Calculated properties

At the r2SCAN level, ThAsTe (P4/nmm) shows a volume of 27.7 Å3/atom.
According to r2SCAN+rVV10, SnCl2 (tin dichloride) (P-3m1) has a volume of 29.6 Å3/atom. When SnCl2 (Pnma) is measured, the volume is 26.49 Å³/atom (diffraction).
At the PBEsol+DMFT at 600 K with a fixed double counting level, NaMnZnGe2 (P4/nmm) (double counting: fixed, kelvin: 600) shows a share of the density of states projected onto magnetic ions at the poorer gap edge in dynamical mean-field theory (0 if there is no gap or a wide band sets it) of 0.0 %.
According to r2SCAN, AcOF (R-3m) has a volume of 17.8 Å3/atom.
At the PBE, averaged at 300 K level, BaTeO3 (barium tellurite) (R3m) shows a mean hole effective mass m_h* of 0.26 mₑ.
According to r2SCAN, LiAu3Bi2 (R-3m) has a magnetic moment of 0.00 μB per atom.
At the r2SCAN, at 300 K with vibrations level, half-Heusler ZrCoSb (F-43m) shows an equilibrium volume at 300 K (r2SCAN + phonons) of 18.75 Å3/atom.
At the r2SCAN+rVV10 level, TlAgCdSe2 (P3m1) shows a formation energy of -0.44 eV/atom.